Q: What does rev-vdW-DF2 give for MnIr3O8 in #166 (+1% uniaxial deformation along [11-20])?
A: The net moment is 0.20 μB/atom.

Task: estimate the PBEsol result for Hf2Ge in I4/mcm (-3% uniaxial strain along [110]) (remark: doubtful).
Answer: density of states within about 0.2 eV of the Fermi level 0.409 states/eV per atom

Task: estimate the HSE06 result for Pb3STeSe in #12 (under biaxial strain of +2.4% in the (100) plane) (remark: doubtful).
Answer: hole mass (harmonic mean over directions) 0.154 m_e

Q: What does HLE17 give for 1T-NbS2 in P-3m1?
A: The density of states within about 0.2 eV of the Fermi level is 0.698 states/eV per atom and the mean Fermi velocity is 3.793 10⁵ m/s.

Task: estimate the EAM (force field) result for TiWPt2Al4 in #25.
Answer: shear modulus (Hill average) 31.70 GPa, Young's modulus (Hill average) 87.48 GPa, Poisson's ratio (Hill average) 0.380, longitudinal speed of sound in a polycrystal 4.197 km/s, transverse speed of sound in a polycrystal 1.847 km/s and elastic Debye temperature 244.8 K

Task: estimate the r2SCAN result for TcF6 in #148 (remark: doubtful: a missing or small moment may come from starting with too little spin, or none).
Answer: calculated band gap 0.00 eV

Task: estimate the rev-vdW-DF2 result for Bi3Se4 in #166 (+2% uniaxial deformation along [0001]).
Answer: volume 29.4 Å³/atom
Experiment gives unstrained Bi3Se4 (R-3m) a volume of 29.67 Å³/atom (diffraction).

Q: What does HSE06 give for BaNdMn2O6 in #123?
A: The largest spin moment on one atom is 3.485 μB.

Task: estimate the r2SCAN result for Pb3Cd2S5 in I4/mmm.
Answer: hole mass (harmonic mean over directions) 0.262 m_e

Task: estimate the PBEsol result for Fe3Pt12Cu in #123 (remark: not the ground state).
Answer: transverse speed of sound in a polycrystal 2.261 km/s and elastic Debye temperature 311.3 K

Task: estimate the r2SCAN result for AgCu4NiIn2 in #6.
Answer: density of states within about 0.2 eV of the Fermi level 0.367 states/eV per atom

Task: estimate the PBEsol result for CaHfN2 in I41/amd (remark: without LO-TO splitting).
Answer: top optical phonon 552 cm-1

Q: What does HSE06 give for CsTiSe2 in #15 (under biaxial strain of -2% in the (100) plane)?
A: The volume is 35.7 Å³/atom.

Task: estimate the MACE-MPA-0 (machine-learned potential) result for Pb2SnHgTe4 in #10.
Answer: bulk modulus 38 GPa

Q: What does SevenNet-0 (machine-learned potential) give for Nb3Au5 in #123?
A: The volume is 18.1 Å³/atom.

Task: estimate the PBEsol result for Ti3NbFe in #12 (at p = 8 GPa).
Answer: volume 14.3 Å³/atom